DFT results

According to HSE06+D3(BJ), a neutral sulfur vacancy defect (Vac_S) (next to 3 Sn) in SnPt2S2Se4 [P3m1] (36-atom cell, μi = μi(pure element)) (remark: doubtful: it includes the strain energy of another functional's geometry) has a defect formation enthalpy ΔHf of 2.16 eV.
According to r2SCAN+rVV10, the (100) surface plane of La3Ni2N3P2 [I4/mmm] (film 7.5 angstroms in thickness) has a surface energy per unit area of 1.71 J/m^2.
At the PBEsol level, a neutral Cd vacancy (site 2 of 6) in Cd6SSeTe4 [Cm] (24-atom cell) shows a theoretical largest spacing between adjacent energy levels near the Fermi level of 0.538 eV and a theoretical HOMO-LUMO gap of 0.000 eV.
At the r2SCAN+D3(BJ)-ATM level, a neutral niobium vacancy defect (Vac_Nb) (16-fold site) in Be3Nb [R-3m] (cell size N_atoms = 48) shows a density of states within about 0.4 eV of the Fermi energy of 0.325 states/eV per atom.
At the LDA level, a thin (10-10)-oriented layer of Mg5Bi (~8 Å thick ({11-20} of the parent hexagonal lattice), outermost Mg replaced by Cd) shows a density of states within about 0.2 eV of the Fermi energy of 0.377 states/eV per atom.
According to PBEsol, a sheet of WSTe has an E_vac − E_VBM of 5.00 eV.
At the WC level, the (11-20) surface plane of K4BeP2 [R-3m] (film 5.5 angstroms in thickness) shows an E_vac − E_VBM of 1.72 eV.
At the MACE-MPA-0 (machine-learned potential) level, MgZrO3 [Pnma] shows a volume per atom of 11.9 Å³/atom.
According to vdW-DF2, Rb2NaP [P6_3/mmc] (remark: doubtful: it includes the strain energy of another functional's geometry) has an E_form of -0.38 eV per atom.
According to HSE03, a neutral magnesium-on-ruthenium antisite (Mg_Ru) in Mg2RuSn [P6_3/mmc] (cell size N_atoms = 32) (remark: doubtful: the average over energy may be far from the value at the Fermi level itself, and can even change the other way) has a density of states within about 0.4 eV of the Fermi energy of 0.472 states/eV per atom.
According to HSE06, the (11-20) surface plane of MgZn3Te4 [P3m1] (film 8.7 angstroms in thickness) has a theoretical minimum direct band gap of 3.026 eV. When bulk MgZn3Te4 (alloy, F-43m) is measured, the band gap is 2.4 eV (UV-vis-NIR transmittance).
According to HSE06, the (001) surface plane of Ti4W [P2_1/m] (film 13.8 angstroms in thickness) has an E_vac − EF of 3.25 eV.
At the LDA level, a neutral Mg vacancy (11-fold site) in CaMg6In4 [P-6m2] (33-atom cell) shows a density of states within about 0.4 eV of the Fermi energy of 0.375 states/eV per atom.
At the HSE06 level, the (110) surface plane of CaMgAuIn [C2/m] (film 12.4 angstroms in thickness) shows a density of states within about 0.2 eV of the Fermi energy of 0.432 states/eV per atom.
According to PBEsol, a carbon-on-nitrogen substitution (C_N) (next to 2 In and 4 Sc) in Sc3InN4 [I4/mmm] (with 6.25% carbon) (remark: doubtful) has a cell spin magnetic moment of 0.272 μ_B and a maximum spin magnetic moment on a single atom of 0.074 μ_B.
At the HSE06 level, the (0001) surface plane of ScTi3In3 [P6_3/m] (film 9.4 angstroms in thickness) (remark: doubtful: it includes the strain energy of another functional's geometry) shows a surface energy per unit area of 1.24 J/m^2.
At the r2SCAN level, a neutral Ga interstitial in Co2GaGe2 [P-3m1] (30-atom cell, from the pure elements) shows a defect formation enthalpy ΔHf of 2.65 eV.
At the HSE06 level, a neutral Cl vacancy in LuSb2O4Cl [P4/mmm] (32-atom cell, from the pure elements) (remark: doubtful: it includes the strain energy of another functional's geometry) shows a defect formation enthalpy ΔHf of 2.73 eV.
According to LDA, W2Mo [Cmcm] has a density of states within about 0.2 eV of the Fermi energy of 0.494 states/eV per atom.
According to r2SCAN, InAlAsSb [P3m1] has an a of 4.333 Å, a cell parameter along the c axis of 7.114 Å, a density ρ of 4.859 g/cc, an average nearest-neighbor distance ⟨dNN⟩ of 2.564 Å and an average distance from Al to its 4 nearest neighbors of 2.614 Å.
According to LDA, a neutral H vacancy in CsHSe [R3m] (36-atom cell, from the pure elements) (remark: doubtful: it includes the strain energy of another functional's geometry) has a defect formation enthalpy ΔHf of 1.58 eV.
According to rev-vdW-DF2, ZrGe3S2Se6 [P1] has a volume per atom of 23.1 Å³/atom.
At the r2SCAN+rVV10 level, MnPt5 [C2/m] (remark: not the ground state) shows a net magnetization of 0.78 μ_B/atom.
According to PBEsol, Ir7NiSnGe3 [Cm] has a density of states within about 0.4 eV of the Fermi energy of 0.626 states/eV per atom and an alloy formation enthalpy from the C2/m parent compounds Ir7NiGe4 and Ir7NiSn4 of 16.70 meV/atom.